Calculated properties

With r2SCAN, we obtain for TaSi2CGe2 (Imm2) a mean atomic volume of 18 A^3/atom. Calculations on SrSnWO6 (P312) with MS-PBEl yield a computed band gap of 2.8 eV. With MACE-MPA-0 (machine-learned potential), we obtain for orthorhombic TaIr (Cmcm) a mean atomic volume of 16 A^3/atom. Measurements on TaIr (Pmma) find a volume of 15.47 Å³/atom (diffraction). Calculations on tetragonal AuCu2Zn (I-4m2) with HSE06 (remark: doubtful: differences from other cells or methods may come from unequal k-meshes, smearings or other settings; without LO-TO splitting) yield a highest optical phonon frequency at Γ of 190 cm⁻¹.